Calculations on Ti2Co2In [P4/mbm] with MACE-MPA-0 (machine-learned potential) yield a lowest optical phonon at the zone centre (negative if imaginary) of 89.65 cm⁻¹. With GGA-PBEsol, we obtain for NaCd4Bi3 [P4/mmm] a volume of 29.5 Å³/atom. Calculations on NaCaIrH6 [P42/mmc] with MACE-MPA-0 (machine-learned potential) yield an energy of formation of -0.61 eV/atom. Calculations on Nb4Al3Mo2 [P-3m1] with r2SCAN+SOC yield a density of states within about 0.2 eV of the Fermi level of 0.747 states/eV per atom. With r2SCAN+D3(BJ), we obtain for C6N6O3 [P21/c] (remark: doubtful: two programs disagree under rVV10) a lattice constant c of 6.629 Å. Experiment gives it a = 13.639, b = 8.899, c = 6.925 Å (single crystal, 293 K, single-crystal diffraction, on the paper's own axes). Calculations on Zr2Au4Ga3 [C2/m] with HSE06 yield a calculated band gap of 0.00 eV. With r²SCAN, we obtain for Sn3Si4C5 [P3m1] (on the lattice of Ge3Si4C5) a density of states within about 0.4 eV of the Fermi level of 0.245 states/eV per atom. Calculations on MoFe3B4 [P-1] with GGA-PBEsol yield a density of states within about 0.4 eV of the Fermi level of 0.756 states/eV per atom, a spin polarisation near the Fermi level of -27.83 %, a largest spin moment on one atom of 1.688 μB and an energy relative to the Pm order of 41.14 meV/atom. Calculations on hexagonal lithium peroxide [P63/mmc] (-1.5% biaxial strain in the (10-10) plane) with GW (G0W0@HSE06) yield a calculated smallest direct gap of 6.855 eV. Measurements on unstrained LiO (P63/mmc) find an optical gap of 3.0 eV (powder, 295 K, UV/Vis diffuse reflectance). Calculations on Ti2MnIr2NiAl2 [P-4m2] with GGA-PBEsol yield a density of states within about 0.2 eV of the Fermi level of 0.430 states/eV per atom, a shear modulus (Hill average) of 98.60 GPa, a Young's modulus (Hill average) of 257.5 GPa, an elastic constant C11 of 370.5 GPa, an elastic constant C12 of 115.2 GPa and an elastic constant C13 of 179.1 GPa. Calculations on Mn2Pd3Ni3 [Pmmm] with GAM yield a volume of 14.1 Å³/atom. With r²SCAN, we obtain for Mn3Sn2 [Pnma] (+5.4% shear strain between [100] and [010]) a density of states within about 0.4 eV of the Fermi level of 0.601 states/eV per atom, a spin polarisation near the Fermi level of -43.70 % and a largest spin moment on one atom of 3.809 μB. Experimentally, unstrained Mn3Sn2 (Pnma) has an ordered moment of 2.3 μB (powder, for Mn, neutron diffraction at low temperature). With r²SCAN, we obtain for KNaSr2Cl6 [R3] (+2.25% uniaxial strain along [11-20]) a mean electron mass of 0.45 m_e. With r²SCAN, we obtain for AgCu2Al [Pm] a shortest distance from Cu to its first shell of neighbours of 2.531 Å and a longest distance from Cu to its first shell of neighbours of 2.782 Å. Calculations on Cs2CdPbO4 [P-1] with r²SCAN yield an energy relative to the P2/m order of -5.453 meV/atom. Calculations on Zn8SeTe7 [Pmm2] (+1.2% shear strain between [100] and [001]) with r²SCAN yield a calculated smallest direct gap of 1.506 eV.